DFT results

MACE-MPA-0 (machine-learned potential) gives CuHg₂AlTe₄ (space group Cm, No. 8) a volume of 32.6 Å^3/atom.

PBEsol gives Hg₂Zn₃S₄Se (space group I-4m2, No. 119) a volume of 22.1 Å^3/atom.

PBEsol predicts that La₆Cu₃Ni (space group Amm2, No. 38) (+1% [010] uniaxial strain) has a volume of 24.9 Å^3/atom.

MACE-MPA-0 (machine-learned potential) predicts that Zn₂CoSn (space group P6₃/mmc, No. 194) has a volume of 15.7 Å^3/atom.

MACE-MPA-0 (machine-learned potential) predicts that CuAgAl10 (space group C2/m) has a volume of 16.1 Å^3/atom.

HSE06 predicts that Pt₃Au₂Cu (space group P-3m1, No. 164) has a volume of 15.4 Å^3/atom.

LDA predicts that Ga₄NP₃ (space group Amm2, No. 38) has a volume of 17.3 Å^3/atom.

LDA predicts that TlO (space group I4/mmm, No. 139) has a volume of 19.3 Å^3/atom.

LDA gives In2CF2 (space group P-3m1) a volume of 12.6 Å^3/atom.

PBEsol predicts that CsCl-type ScAg has a volume of 19.4 Å^3/atom. In the lab, it shows a volume of 19.86 Å³/atom (diffraction).

PBEsol predicts that ordered Sc₀.₇₅Ga₀.₂₅N (space group Cmmm, No. 65) (-1.5% biaxial strain parallel to (010)) has a volume of 10.6 Å^3/atom.

WC gives RbF₂ (space group I4/mmm, No. 139) a volume of 18.9 Å^3/atom.

r²SCAN+SOC predicts that Zr₂InB₂ (space group Cmmm, No. 65) has a volume of 15.3 Å^3/atom.

PET-MAD-S 1.6 (machine-learned potential) predicts that Sc2CF2 (space group P-3m1) has a volume of 12.8 Å^3/atom.

PBEsol predicts that CdMg3Te4 (space group Pmm2) has a volume of 33.6 Å^3/atom.

PBEsol predicts that BaAl2ZrO6 (space group P-3m1) has a volume of 12.7 Å^3/atom.